First-principles data

We ran AM05 on NbPt2Zn3 [P4/mmm] (at the lattice parameters of NbNi2Zn3) and found that its density of states N(E) averaged over approximately EF ± 0.2 eV is 0.276 states/eV per atom.

We ran PET-MAD-S 1.6 (machine-learned potential) on GaNbO4 (gallium orthoniobate) [I4_1md] and found that its volume per atom is 10.9 Å³/atom. In the lab, GaNbO4 (C2) shows a volume of 12.59 Å³/atom (diffraction).

We ran PET-OMat-S (machine-learned potential) on Mg3ZrPd4 [P4/mmm] and found that its formation energy per atom is -0.71 eV per atom.

We ran BLYP on CaO2 (calcium dioxide) [Pna2_1] and found that its volume per atom is 13.3 Å³/atom.

We ran PET-OMAD-S (machine-learned potential) on AuIn4Sb5 [Imm2] (remark: without LO-TO splitting) and found that its highest optical phonon frequency at Γ is 173 cm^-1.

We ran optB88-vdW on ordered Na0.75Li0.25HSe [P1] (remark: doubtful: it includes the strain energy of another functional's geometry) and found that its formation energy per atom is -0.61 eV per atom.

We ran PET-OMat-S (machine-learned potential) on IrRuSi2Y [I-4m2] and found that its arithmetic mean of the Voigt and Reuss shear moduli is 93.91 GPa, its Young's modulus (Voigt–Reuss–Hill average) is 236.4 GPa, its second-order elastic constant C11 is 295.8 GPa, its second-order elastic constant C12 is 117.7 GPa, its second-order elastic constant C13 is 96.99 GPa and its second-order elastic constant C33 is 260.9 GPa.

We ran DFT-r2SCAN on AgCuMgSe4Si [I-4] and found that its harmonic average of the effective mass of holes over crystal directions is 0.429 m0, its frequency of the highest optical mode at Γ in the computed cell is 403.2 cm^-1 and its ΔE_mix vs. I-42m MgCu2SiSe4 and I-42m MgAg2SiSe4 is 4.053 meV per atom.